With r2SCAN+D3(BJ)-ATM, we obtain for rhombohedral In3ScZn2O8 (space group R-3m) an ε(0) of 11.6. Calculations on monoclinic SnCuScS3 (space group P21/m) with r2SCAN meta-GGA yield an ε(0) of 31.1. With r2SCAN meta-GGA, we obtain for triclinic AlGaMgS2Te2 (space group P1) an ε(0) of 8.7. With LDA+U, we obtain for YLiO2 (space group P63/mmc) an ε(0) of 19.3. With r2SCAN meta-GGA, we obtain for MgAg2SiSe4 (space group Pmn21) an ε(0) of 8.4. With DFT (PBEsol), we obtain for orthorhombic HfSiGe2O8 (space group Pmmm) an ε(0) of 23.7. When SnS2 (P-3m1) is measured, the static permittivity is 17.8 (in the basal plane). With DFT (PBEsol), we obtain for orthorhombic SnS2 (tin(IV) sulfide) (space group Pna21) an ε(0) of 10.4. Calculations on tetragonal SnMgLi2Se4 (space group I-4) with DFT (PBEsol) yield an ε(0) of 8.0. Calculations on monoclinic Al2AgNaS2Te2 (space group C2) with DFT (PBEsol) yield an ε(0) of 9.7. Calculations on SrAgRhH6 (space group F-43m) (on the lattice of CaAgRhH6) with r2SCAN meta-GGA yield an ε(0) of 9.3. With DFT (PBEsol), we obtain for monoclinic Mg6SSe2Te3 (space group Pm) (+1.2% (100) biaxial strain) an ε(0) of 7.9. Experimentally, Ca3Ga3Si2NbO14 (P321) has a static permittivity of 17.5 (langasite type, single crystal, along a, 298 K). Calculations on CNGS (Ca3Ga3Si2NbO14) with r2SCAN meta-GGA yield an ε(0) of 25.1.